Calculated properties

Within B1WC, Ag2Al2STeSe2 (C2) (-1% biaxial strain in the (001) plane) is found to have a calculated bandgap of 2.26 eV. As measured, unstrained NbS2 (2H, P63/mmc) has a band gap of 0 eV (a metal, no gap). 2H-NbS2 (P63/mmc) (-2.4% biaxial strain in the (0001) plane) was studied in HSE06+D3(BJ), where its calculated bandgap equals 0.00 eV. In the lab, unstrained CdSe (P63mc) shows a band gap of 1.7 eV (300 K). CdSe (R3m) (-2% uniaxial strain along [1-100]) was studied in HSE06, where its calculated bandgap equals 1.47 eV. ZrGe2C3 (Imm2) (on the lattice of ZrSi2C3) was studied in r2SCAN, where its calculated bandgap equals 0.87 eV. Within r2SCAN+D3(BJ), monoclinic InGa3Sb4Se4 (No. 8) is found to have a calculated bandgap of 1.13 eV. Within HSE06+D3(BJ), PoTe3Se8 (C2) is found to have a calculated bandgap of 1.00 eV. In the lab, YIn3 (Pm-3m) shows a band gap of 0 eV (a metal, no gap). hexagonal YIn3 (No. 194) was studied in MS0, where its calculated bandgap equals 0.00 eV. Pt5Au (P-62m) was studied in LDA, where its calculated bandgap equals 0.00 eV. ZrCu3S4 (P-43m) (on the lattice of TiCu3S4) was studied in r2SCAN, where its calculated bandgap equals 0.00 eV. LiLuOS (P4/nmm) (on the lattice of LiLaOS) was studied in HSEsol, where its calculated bandgap equals 3.47 eV. As measured, unstrained ZnV2O6 (C2/m) has a band gap of 2.09 eV (powder, diffuse reflectance). Within DD-r2SCANH, orthorhombic zinc metavanadate (No. 38) ((001) in-plane biaxial strain of +2%, no out-of-plane cell relaxation) is found to have a calculated bandgap of 4.63 eV. Within HSE06, TaNb5AsP5 (Imm2) is found to have a calculated bandgap of 0.00 eV.